Simulation summary

[r2SCAN] Cu₅Pd₄Fe in P4/mmm: mean atomic volume = 13.0 Å^3/atom
[r2SCAN] Ca2Cu4Ga3Sn in P-4m2: mean atomic volume = 18.3 Å^3/atom
[r²SCAN+rVV10] SrCaSn2Cl8 in P-1: mean atomic volume = 29.4 Å^3/atom
[r2SCAN] Ag₅MgBa₁₂ in Immm: mean atomic volume = 45.3 Å^3/atom
[r²SCAN+U] Fe₂P₂O₇ (iron(II) pyrophosphate) in P2₁/c: mean atomic volume = 11.3 Å^3/atom [measured: volume = 11.11 Å³/atom (298 K, diffraction)]
[r2SCAN] V6RuSi in Pm-3: mean atomic volume = 13.1 Å^3/atom
[r2SCAN] CuAg₂BaF₈ in I4̄: mean atomic volume = 13.9 Å^3/atom
[r2SCAN] Y2CuZn3Al4 in P-4m2: mean atomic volume = 18.0 Å^3/atom
[r²SCAN+rVV10] C₃₆H₂₆Cd₂Cl₄N₈ in P1̄: mean atomic volume = 11.0 Å^3/atom
[r²SCAN+rVV10] SnAcRbSe₃ in P2₁/m: mean atomic volume = 36.6 Å^3/atom
[r2SCAN] NaPO₃ (sodium metaphosphate) in Pnma: mean atomic volume = 13.3 Å^3/atom [measured: volume = 13.46 Å³/atom (diffraction)]
[r2SCAN] Ga₄Ti₂Tm in I4/mmm: mean atomic volume = 17.4 Å^3/atom
[r²SCAN+rVV10] SnInS₂Br in P2₁/m: mean atomic volume = 27.7 Å^3/atom
[r²SCAN+rVV10] BiMgBa₂Sb in Cmc2₁: mean atomic volume = 38.8 Å^3/atom
[r2SCAN] Ir₄RuCo₃ in P4/mmm: mean atomic volume = 12.9 Å^3/atom
[r2SCAN] In₉Ag₁₁ in P2/m: mean atomic volume = 20.7 Å^3/atom
[r²SCAN+rVV10] MnKSbSe₃ in P2₁/m: mean atomic volume = 29.6 Å^3/atom
[r2SCAN] RhAuSb4 in P21/c: mean atomic volume = 23.4 Å^3/atom
[r²SCAN+rVV10] C₁₂H₁₆BrFN₂Pd in P1̄: mean atomic volume = 10.1 Å^3/atom
[r2SCAN] Pt₂IrV₃ in Imma: mean atomic volume = 14.0 Å^3/atom
[r2SCAN] PaAmO4 in P4/mmm: mean atomic volume = 13.4 Å^3/atom
[r2SCAN] NbCa₂K₃O₆ in C2/m: mean atomic volume = 14.9 Å^3/atom
[r²SCAN+rVV10] Cs₂SbCl₄F₂ in P1̄: mean atomic volume = 27.5 Å^3/atom
[r2SCAN] Ir₃Rh₃Ca₂B₄ in P2/m: mean atomic volume = 13.1 Å^3/atom
[r2SCAN] GaAuPdMg in Pmmm: mean atomic volume = 15.9 Å^3/atom
[r2SCAN] Al₃Pd₄La₂Ca in P4̄m2: mean atomic volume = 21.3 Å^3/atom
[r2SCAN] Li3SmS3 in R-3: mean atomic volume = 20.0 Å^3/atom
[r²SCAN+rVV10] C₁₁H₁₄ClN₃O₂S in P1̄: mean atomic volume = 9.6 Å^3/atom
[r2SCAN] Y10NiAl3 in P63/mmc: mean atomic volume = 27.5 Å^3/atom
[r2SCAN] FeCr₃P₄ in Pm: mean atomic volume = 13.1 Å^3/atom
[r²SCAN+rVV10] BaNa₂SiS₄ in I4̄2m: mean atomic volume = 24.2 Å^3/atom
[r2SCAN] PtIr₂NiLa₆ in R3: mean atomic volume = 29.9 Å^3/atom